DFT results

Q: What does r2SCAN+D3(BJ) give for ZrVS2Se2 in P-6m2?
A: The stiffness matrix element C13 is 17.82 GPa, the stiffness matrix element C33 is 46.28 GPa, the stiffness matrix element C44 is 5.68 GPa, the largest atomic spin magnetic moment is 1.255 μB and the ν (Hill average) is 0.315.

Q: What does DFT (PBEsol) give for BaSrYNbO₆ in I4̄ (remark: doubtful: two programs disagree under PBEsol)?
A: The m_h* (harmonic average over directions) is 3.568 mₑ.

Q: What does hybrid DFT (HSE06) give for UPSe in P4/nmm (+0.8% uniaxial deformation along [001])?
A: The net spin moment is 0.73 μB per atom.
As measured, unstrained UPSe (I4/mmm) has a saturation moment per atom of 0.3433 μB (5 K, spontaneous moment from easy-axis magnetisation).

Q: What does AM05 give for Li₂MgI₄ in Cmmm (remark: doubtful)?
A: The m_h* (harmonic average over directions) is 0.718 mₑ.

Q: What does DFT (r2SCAN) give for AlMo3 in Fm-3m?
A: The incompressibility is 228 GPa.

Task: estimate the hybrid DFT (HSE06) result for Cu₂CdSiTe₄ in Ama2.
Answer: electron effective mass m* 0.19 mₑ

Task: estimate the DFT (r2SCAN) result for weberite-type Na₂NiCrF₇ (ε_biax = -1.5% in the (001) plane).
Answer: electron effective mass m* 2.50 mₑ

Task: estimate the AK13 result for Cd₂Mn₂SSe₃ in P1.
Answer: electron effective mass m* 0.40 mₑ

Task: estimate the DFT (PBEsol) result for Au₂Mo₂O₇ in P1̄ (remark: doubtful).
Answer: average high-frequency dielectric constant 7.684 and polarization-averaged long-wavelength refractive index 2.772

Q: What does rev-vdW-DF2 give for Mo₂O₂ICl₇ in P1 (at p = 1 GPa) (remark: doubtful)?
A: The m_h* (harmonic average over directions) is 1.866 mₑ.

Task: estimate the PBEsol+D3 result for Cs₂PbF₂Br₄ in I4/mmm (remark: doubtful).
Answer: m_h* (harmonic average over directions) 0.938 mₑ

Q: What does DFT (r2SCAN) give for Sr₂MgS₃ in P3̄m1?
A: The incompressibility is 59 GPa.